Simulation summary

Task: estimate the r²SCAN result for ZnSiO3 ilmenite.
Answer: ion-clamped dielectric constant 3.54, frequency of the lowest-lying optic mode at the zone centre 147 cm⁻¹, highest phonon frequency at Γ with the non-analytical term correction 918 cm⁻¹ and mean wavenumber of the polar vibrational modes 254 cm⁻¹

Task: estimate the HSE06, on the structure from r²SCAN+U result for V2TiO6 in Pnnm.
Answer: ion-clamped dielectric constant 6.88

Q: What does HSE give for SnZrN2 in R-3m?
A: The ion-clamped dielectric constant is 13.92, the frequency of the lowest-lying optic mode at the zone centre is -203 cm⁻¹ and the highest phonon frequency at Γ with the non-analytical term correction is 559 cm⁻¹.

Q: What does PBE0 give for SrIF5 in Cm?
A: The ion-clamped dielectric constant is 2.65, the frequency of the lowest-lying optic mode at the zone centre is 42 cm⁻¹ and the highest phonon frequency at Γ with the non-analytical term correction is 561 cm⁻¹.

Q: What does r²SCAN give for B-type Sc2O3 in C2/m?
A: The ion-clamped dielectric constant is 4.63, the frequency of the lowest-lying optic mode at the zone centre is 120 cm⁻¹, the highest phonon frequency at Γ with the non-analytical term correction is 738 cm⁻¹ and the mean wavenumber of the polar vibrational modes is 228 cm⁻¹.
In experiments on Sc2O3 (Ia-3), the electronic permittivity is 4 (from n squared).

Task: estimate the r²SCAN result for BaCdTe2 in P3m1.
Answer: ion-clamped dielectric constant 6.81

Q: What does r²SCAN give for SnBrF in P212121?
A: The ion-clamped dielectric constant is 4.02, the frequency of the lowest-lying optic mode at the zone centre is 22 cm⁻¹, the highest phonon frequency at Γ with the non-analytical term correction is 393 cm⁻¹ and the mean wavenumber of the polar vibrational modes is 65 cm⁻¹.

Q: What does r²SCAN give for Ta2Mg5CaO2N6 in P4bm?
A: The ion-clamped dielectric constant is 6.85, the frequency of the lowest-lying optic mode at the zone centre is 98 cm⁻¹, the highest phonon frequency at Γ with the non-analytical term correction is 788 cm⁻¹ and the mean wavenumber of the polar vibrational modes is 220 cm⁻¹.

Q: What does r²SCAN give for hexagonal La2O3 in P-3m1?
A: The ion-clamped dielectric constant is 4.45, the frequency of the lowest-lying optic mode at the zone centre is 102 cm⁻¹ and the highest phonon frequency at Γ with the non-analytical term correction is 558 cm⁻¹.
When it is measured, the electronic permittivity is 4 (refractive index squared).

Task: estimate the HSEsol result for Zn4MgTe5 in I-4.
Answer: ion-clamped dielectric constant 6.90, frequency of the lowest-lying optic mode at the zone centre 62 cm⁻¹ and highest phonon frequency at Γ with the non-analytical term correction 271 cm⁻¹

Task: estimate the PBE0 result for Ba7SrCaSi12O15C6N20 in P1.
Answer: ion-clamped dielectric constant 2.98, frequency of the lowest-lying optic mode at the zone centre 12 cm⁻¹ and highest phonon frequency at Γ with the non-analytical term correction 2337 cm⁻¹

Q: What does HSE give for In5Ta5O4CN2F20 in P4/nmm?
A: The ion-clamped dielectric constant is 2.75, the frequency of the lowest-lying optic mode at the zone centre is -84 cm⁻¹ and the highest phonon frequency at Γ with the non-analytical term correction is 2290 cm⁻¹.

Q: What does r²SCAN give for Bi4As4O11S in P-1?
A: The ion-clamped dielectric constant is 6.03.

Task: estimate the HSE06, on the structure from r²SCAN+U result for VMnO4 in C2/m.
Answer: ion-clamped dielectric constant 5.03

Q: What does HSE give for TiO2 in Pbcn?
A: The ion-clamped dielectric constant is 5.98, the frequency of the lowest-lying optic mode at the zone centre is 43 cm⁻¹ and the highest phonon frequency at Γ with the non-analytical term correction is 838 cm⁻¹.
Measurements on TiO2 (P42/mnm) find an electronic permittivity of 6.34 (average over crystal directions).

Task: estimate the r²SCANh result for WY2O6 in P2/c.
Answer: ion-clamped dielectric constant 4.28, frequency of the lowest-lying optic mode at the zone centre 79 cm⁻¹ and highest phonon frequency at Γ with the non-analytical term correction 875 cm⁻¹

Q: What does PBEsol+U give for Ti2Mn7O18 in C2/m?
A: The ion-clamped dielectric constant is 8.84, the frequency of the lowest-lying optic mode at the zone centre is 131 cm⁻¹, the highest phonon frequency at Γ with the non-analytical term correction is 785 cm⁻¹, the static birefringence is 1.80 and the lowest polar transverse optical phonon frequency ωTO is 156 cm⁻¹.

Task: estimate the HSE06, on the structure from r²SCAN result for Ti3Ru2O11 in C2/c.
Answer: ion-clamped dielectric constant 9.99

Q: What does HSE06, on the structure from r²SCAN+U give for NiNb2O6 in P21/c?
A: The ion-clamped dielectric constant is 5.09.

Task: estimate the HSEsol result for AlIn2Sb3 in I-4m2.
Answer: ion-clamped dielectric constant 12.06, frequency of the lowest-lying optic mode at the zone centre 44 cm⁻¹ and highest phonon frequency at Γ with the non-analytical term correction 323 cm⁻¹

Task: estimate the r²SCANh result for Ga12CdP12S in R3.
Answer: ion-clamped dielectric constant 8.69, frequency of the lowest-lying optic mode at the zone centre 74 cm⁻¹ and highest phonon frequency at Γ with the non-analytical term correction 406 cm⁻¹

Q: What does r²SCANh give for Ta3Li3OS2F12 in P4/n?
A: The ion-clamped dielectric constant is 2.59, the frequency of the lowest-lying optic mode at the zone centre is 27 cm⁻¹ and the highest phonon frequency at Γ with the non-analytical term correction is 1003 cm⁻¹.

Q: What does HSE06, on the structure from r²SCAN give for Ti2GdRbO6 in Cmc21?
A: The ion-clamped dielectric constant is 4.73.

Q: What does r²SCAN give for Sn3CaTe4 in R3m?
A: The ion-clamped dielectric constant is 32.14.